First-principles data

We ran mBEEF on HfZrCSi (Pm) (remark: doubtful: it includes the strain energy of another functional's geometry) and found that its enthalpy of formation is -0.81 eV atom⁻¹.
We ran DFT (PBEsol) on D0a TiCu3 and found that its electronic density of states near the Fermi level (within about 0.4 eV) is 0.589 states/eV per atom.
We ran DFT (PBEsol) on Co2 Mn2 Ti1 Zr1 (P-4m2, #115) (superlattice with a 2 + 2 repeat) and found that its longitudinal wave velocity of the polycrystalline aggregate is 5.992 km s⁻¹, its polycrystalline transverse sound velocity is 2.933 km s⁻¹ and its θ_D from elastic constants is 419.0 K.
When an ultrathin sheet of germanium phosphide (bilayer, parallel stacking, P over Ge) is calculated with HLE17, the VBM depth below vacuum is 6.60 eV.
We ran MACE-MPA-0 (machine-learned potential) on Nb2Cr3Co (R-3m) and found that its G_VRH is 72.51 GPa, its E_Hill is 193.2 GPa, its C11 is 290.9 GPa, its C12 is 150.3 GPa, its C13 is 136.4 GPa and its C33 is 298.5 GPa.
When delafossite AgAlO2 (R-3m) is calculated with vdW-DF2, the calculated band gap E_g is 1.67 eV. As measured, it has a band gap of 3.2 eV (3-layer polytype, powder, diffuse reflectance).
When Co1 Ge3 Ni1 Pd1 Pt3 Si3 (Pm, #6) (superlattice with a 1 + 1 repeat) is calculated with HSE06 hybrid DFT, the calculated band gap E_g is 0.00 eV.
We ran HSE06 hybrid DFT on C2 Ge1 Si2 Sn1 (I-4m2, #119) (superlattice with a 1 + 1 repeat) and found that its calculated band gap E_g is 0.00 eV.
When Bi1 Ta1 Ti1 (P4/nmm, #129) is calculated with DFT (PBEsol), the bulk elastic modulus is 133 GPa.
We ran DFT (PBEsol) on Cu1 Li1 S3 Si1 (P1, #1) (superlattice with a 1 + 1 repeat) and found that its calculated band gap E_g is 1.64 eV.
When Hf3Pt2Ni (P21/m) is calculated with DFT (PBEsol), the V/N is 17.5 Å³/atom.
We ran r2SCAN meta-GGA on AgAuF4 (Pmmm) (1 + 1 superlattice) and found that its calculated band gap E_g is 0.00 eV.
We ran DFT (PBEsol) on ST12 germanium and found that its lowest photon energy hν with α ≥ 10 μm⁻¹ is 0.971 eV, its reflectivity at 589 nm is 66.12 %, its real part of the complex refractive index at 589 nm is 5.623, its imaginary part of the refractive index at 589 nm is 4.745, its real part of the complex refractive index at 193 nm is 0.756 and its imaginary part of the refractive index at 193 nm is 2.547. In experiments on Ge (amorphous), the refractive index is 4 (long-wavelength limit).
When C1 Hf1 Mg1 Nb1 (P2/m, #10) (superlattice with a 1 + 1 repeat) is calculated with PET-MAD-S 1.6 (machine-learned potential), the G_VRH is 60.56 GPa, the E_Hill is 151.9 GPa, the ν_H is 0.254, the longitudinal wave velocity of the polycrystalline aggregate is 4.926 km s⁻¹, the polycrystalline transverse sound velocity is 2.827 km s⁻¹ and the θ_D from elastic constants is 364.6 K.
We ran DFT (PBEsol) on Ag1 Co8 Fe1 (P2/m, #10) (superlattice with a 1 + 1 repeat) and found that its crystallographic density D_x is 9.440 g/cm3, its mean distance to the closest neighbouring atom is 2.433 Å, its a is 4.370 Å, its cell parameter along the b axis is 2.514 Å, its c is 10.28 Å and its conventional unit-cell parameter β is 98.28 °.
When Nb3 Ta3 Zn2 (R32, #155) (superlattice with a 1 + 1 repeat) is calculated with revTPSS (remark: doubtful: it includes the strain energy of another functional's geometry), the enthalpy of formation is 0.05 eV atom⁻¹.
We ran r2SCAN meta-GGA on B1 C2 Mo2 (Imm2, #44) and found that its calculated band gap E_g is 0.00 eV.
We ran r2SCAN meta-GGA on Br1 Cl1 Cu2 I2 Na2 (P3m1, #156) (superlattice with a 2 + 2 repeat) and found that its hole effective mass m_h* harmonically averaged over directions is 0.757 m_e.
When Fe2 Ni2 V1 (C2/m, #12) is calculated with vdW-DF2 (remark: not the ground state; doubtful), the total magnetic moment per atom is 0.59 μB/atom.
We ran TM on NbCuNi (Pma2) (2 + 2 superlattice) and found that its calculated band gap E_g is 0.00 eV.
We ran MS-B86bl on magnesium zirconate (R3c, #161) (remark: doubtful) and found that its effective mass of electrons is 1.70 m_e.
We ran r2SCAN meta-GGA on ZrTiNi2Pd2 (Cmm2) (2 + 2 superlattice) and found that its enthalpy of formation is -0.49 eV atom⁻¹.
When Ba1 O6 Pb1 Ti2 (P4mm, #99) (superlattice with a 2 + 2 repeat) is calculated with DD-PBE0, the calculated band gap E_g is 2.85 eV.
When Co1 Ir1 Si1 (P4/nmm, #129) is calculated with DFT (PBEsol), the V/N is 12.1 Å³/atom.